Calculated properties

| crystal | symmetry | case | method | remark | result | experiment |
|---|---|---|---|---|---|---|
| Al1 Cd1 O4 Sc1 | R3m, #160 | - | PET-OMAD-S (machine-learned potential) | - | min. optical phonon freq. at Γ (imag. as negative) 77.42 cm⁻¹; mean κ_lat (T = 300 K) 6.780 W/m·K; in-plane (⊥ c) lattice thermal conductivity at room temperature 8.977 W/m·K; c-axis lattice thermal conductivity at room temperature 2.386 W/m·K; κ_l,avg (300 K, no isotope scattering) 6.858 W/m·K | - |
| Ag1 Ba2 P1 | R3m, #160 | - | DFT-LDA | - | volume 34.7 Å^3/atom | - |
| rhombohedral Bi2Te3 | R-3m | at 1.5 GPa | rVV10 | - | min. optical phonon freq. at Γ (imag. as negative) 41.53 cm⁻¹; mean κ_lat (T = 300 K) 2.093 W/m·K; in-plane (⊥ c) lattice thermal conductivity at room temperature 2.330 W/m·K; c-axis lattice thermal conductivity at room temperature 1.617 W/m·K; κ_l,avg (300 K, no isotope scattering) 2.110 W/m·K | Bi2Te3 (R-3m) at ambient pressure: thermal conductivity = 2 W/(m K) (bulk), thermal conductivity = 1.01 W/(m K) (single crystal, along c, lattice part); Bi2Te3 (tetradymite-type, R-3m): thermal conductivity = 2.01 W/(m K) (single crystal, 1.1e+19 carriers per cm³, in the basal plane, 300 K, p-type, total) |
| blue gold (AuIn2) | - | - | PBEsol+SOC | - | near-Fermi-level density of states (DOS, window half-width ≈ 0.2 eV) 0.344 states/eV per atom; Fermi-surface average of v_F 10.93 10⁵ m/s | - |
| nickel nitride | P-6m2, #187 | - | RPA@PBEsol | doubtful: it includes the strain energy of another functional's geometry | heat of formation 0.30 eV atom⁻¹ | Ni3N (P6322): formation enthalpy = 0.85 kJ/mol (298 K) |
| BeZn3Se4 | Pm | +2.4% biaxial strain in the (010) plane, other dimensions held | DFT (PBEsol) | - | computed smallest direct gap 1.446 eV | - |
| Br6 Cs1 Sb1 Sn1 | P312, #149 | - | DFT (PBEsol) | - | B_0 10 GPa | - |
| CeNiAs | P63/mmc | - | OFR2 | - | heat of formation -1.08 eV atom⁻¹ | - |
| Sr2TeBr2 | R-3m | +1.5% uniaxial strain along [0001] | MACE-MPA-0+D3(BJ) (machine-learned potential) | - | volume 36.8 Å^3/atom | - |
| Mg1 Ni1 O2 | Pmmm, #47 | - | DD-RSH-CAM | - | net magnetic moment μ 0.00 μB/atom | - |
| GaSnSe3 | P-31m | - | r2SCAN+D3(BJ) | - | volume 25.9 Å^3/atom | - |
| Ge4 Si1 Sn7 | P3m1, #156 | - | PET-OMat-S (machine-learned potential) | without LO-TO splitting | maximum zone-center phonon frequency (no LO-TO splitting) 305 cm⁻¹ | - |
| B1 Cl1 | P42/nmc, #137 | at 1.5 gigapascals | r2SCAN meta-GGA | - | computed smallest direct gap 3.429 eV | - |
| Ag1 La2 Rh2 | P2/m, #10 | -1.2% biaxial strain parallel to (001) | r2SCAN meta-GGA | - | volume 23.3 Å^3/atom | - |
| CsGaSe2-mC16 | C2/c, #15 | with the lattice vectors of CsAlSe2 | r2SCAN+D3(BJ)-ATM | - | relative permittivity ε_r (electronic contribution, averaged over directions) 3.973; polarization-averaged long-wavelength refractive index 1.993 | - |
| Pb3CdS4 | R-3m | - | HSEsol+SOC | - | computed smallest direct gap 0.673 eV | - |
| Co1 In2 Sc3 | P4/mmm, #123 | +2.4% biaxial strain parallel to (110) | DFT-LDA | doubtful | ΔE vs. the undeformed cell 10.00 meV per atom | - |
| Au | Fm-3m | -3% uniaxial strain along [001] | DFT (PBEsol) | doubtful: the k-mesh, or the interpolation on it, may be too coarse | ΔE vs. the undeformed cell 0.038 meV per atom; longitudinal stress in uniaxial tension (+) or compression (−) -0.782 GPa | - |
| Bi4 Cd1 Ga4 Se1 | R3m, #160 | - | DFT (PBEsol) | - | heat of formation -0.06 eV atom⁻¹ | - |
| CaTaNbO6 | Cm | - | DFT (PBEsol) | - | VRH shear modulus G 51.68 GPa; VRH Young's modulus 132.7 GPa; Poisson's ratio (Hill) 0.283; polycrystalline P-wave velocity 5.554 km/s; S-wave velocity of the polycrystalline material 3.054 km/s | - |
| spinel ZnGa2O4 | Fd-3m | - | r2SCAN meta-GGA | - | relative permittivity ε_r (electronic contribution, averaged over directions) 3.845; polarization-averaged long-wavelength refractive index 1.961; Δn (n_e − n_o) 0.000 | electronic permittivity = 3.78 (single crystal, infrared ellipsometry), refractive index = 1.948 (spinel, single crystal, at 600 nm, ellipsometry) |
| chalcopyrite magnesium silicon phosphide | - | +2% uniaxial strain parallel to [100] | r2SCAN meta-GGA | without LO-TO splitting | maximum zone-center phonon frequency (no LO-TO splitting) 482 cm⁻¹ | - |
| ordered Mg0.5Cd0.25Zn0.25Se | P-4m2, #115 | +1% biaxial strain parallel to (110) | r2SCANh | - | computed smallest direct gap 2.700 eV | - |
| Al1 Ga4 In1 Sb6 | P3m1, #156 | - | r2SCAN meta-GGA | without LO-TO splitting | maximum zone-center phonon frequency (no LO-TO splitting) 323 cm⁻¹ | - |